{"formula": "Zn2SiO4", "sg": "I-42d", "case": "neutral Si vacancy, 28-atom cell", "xc": "PBE+D3", "total magnetic moment per cell [μB]": 4, "highest spin moment of any atom [μB]": 0.863}
{"formula": "Hf4Se3S5", "case": "isolated sheet", "xc": "TPSS", "remark": "doubtful: it includes the strain energy of another functional's geometry", "enthalpy of mixing from the two-dimensional end members HfSe2 and HfS2 of the same structure type [meV per atom]": 1.136}
{"formula": "VS2", "sg": "P-3m1", "case": "sheet, 2 layers", "xc": "DFT-LDA", "DOS near EF (about ±0.2 eV) [states/eV per atom]": 0.698}
{"formula": "Sn4As3", "sg": "#166", "case": "neutral As vacancy (VAs) (site 1 of 2), 28-atom cell", "xc": "r2SCAN+rVV10", "DOS near EF (about ±0.4 eV) [states/eV per atom]": 0.316}
{"formula": "Sn2S3Se", "sg": "#8", "case": "isolated sheet, 2 layers", "xc": "r2SCAN+D3(BJ)", "mean nearest-neighbor separation [Å]": 2.592, "thickness d from the bottommost to the topmost atom [Å]": 9.132, "mean spacing of neighbouring layers [Å]": 6.056}
{"formula": "PbMoO4", "sg": "#15", "case": "neutral O vacancy (VO), 24-atom cell, from the pure elements", "xc": "DFT (PBE)", "remark": "doubtful: it includes the strain energy of another functional's geometry", "E_form [eV]": 5.12}
{"formula": "In2SbCl", "sg": "#187", "case": "isolated sheet, 1 layer", "xc": "hybrid DFT (HSE06)", "ionization potential (IP) [eV]": 5.00}
{"formula": "MgCd3O4", "sg": "#215", "case": "neutral H at an interstitial site (H_i), 32-atom cell, from the pure elements", "xc": "SevenNet-0+D3(BJ) (machine-learned potential)", "E_form [eV]": -0.26}
{"formula": "(10-10)-oriented Li2HfF6 surface", "sg": "#162", "case": "17.2 Å film", "xc": "HSE06@PBE", "conduction band minimum below the vacuum level [eV]": 0.86}
{"formula": "Cu2O", "sg": "#224", "case": "neutral O vacancy (VO), 24-atom cell", "xc": "DFT (PBEsol)", "mean outward relaxation of the nearest neighbours around the defect [Å]": -0.325, "largest host-atom relaxation distance [Å]": 0.325}
{"formula": "Pb2ZrTiO6", "sg": "#99", "case": "N on the O site (NO) (next to 1 Zr), 1 in 24", "xc": "DFT (r2SCAN)", "highest spin moment of any atom [μB]": 0.546}
{"formula": "WMoTe4", "sg": "#8", "case": "isolated sheet, 4 layers", "xc": "r2SCAN+D3(BJ)", "remark": "doubtful", "conduction band minimum below the vacuum level [eV]": 3.95}
{"formula": "BaMg2P2", "sg": "#164", "xc": "DFT (r2SCAN)", "lattice parameter along the a axis [Å]": 4.361, "length of lattice vector c [Å]": 7.601, "experiment": "a = 4.367 Å (powder, Guinier X-ray diffraction)"}
{"formula": "ZrSSe", "sg": "#156", "xc": "HSE06@PBE", "calculated Eg (direct) [eV]": 2.340}
{"formula": "(1 1 0)-oriented beta-CoGa surface", "case": "12.2 Å film", "xc": "DFT (PBE)", "electron work function [eV]": 4.80}
{"formula": "(0 1 0)-oriented anosovite-type Ta3N5 surface", "case": "10.2 Å film", "xc": "PET-OMAD-S+D3(BJ) (machine-learned potential)", "surface energy γ [J/m2]": 2.17}
{"formula": "GeSi3O8", "sg": "#71", "xc": "MACE-MPA-0 (machine-learned potential)", "enthalpy of formation [eV/atom]": -2.52}
{"formula": "(0 0 1)-oriented VNbSe4 surface", "sg": "#14", "case": "11.5 Å film", "xc": "DFT (r2SCAN)", "DOS near EF (about ±0.2 eV) [states/eV per atom]": 0.418, "spin polarisation of the electronic states near the Fermi level [%]": 26.31, "highest spin moment of any atom [μB]": 1.532}
{"formula": "TiNbC2", "sg": "R-3m", "case": "(11-20) surface, 4.6 Å film", "xc": "DFT (r2SCAN)", "electron work function [eV]": 3.90}
{"formula": "Pt3In7", "sg": "Im-3m", "xc": "DFT (PBEsol)", "DOS near EF (about ±0.4 eV) [states/eV per atom]": 0.269}
{"formula": "(0 0 1)-oriented β-Na3SbS4 surface", "case": "14.2 Å film", "xc": "DFT (r2SCAN)", "calculated Eg (direct) [eV]": 2.560}
{"formula": "(11-20)-oriented YAlO3 surface", "sg": "#167", "case": "8.0 Å film", "xc": "MACE-MPA-0 (machine-learned potential)", "surface energy γ [J/m2]": 1.17}
{"formula": "Cd3Se2S", "sg": "#36", "xc": "MACE-MPA-0 (machine-learned potential)", "enthalpy of formation [eV/atom]": -0.64}
{"formula": "Cd2Zn3S4Se", "sg": "#8", "case": "neutral Cd vacancy (VCd) (site 2 of 2), 30-atom cell, from the pure elements", "xc": "PBE+D2", "remark": "doubtful: it includes the strain energy of another functional's geometry", "E_form [eV]": 3.70}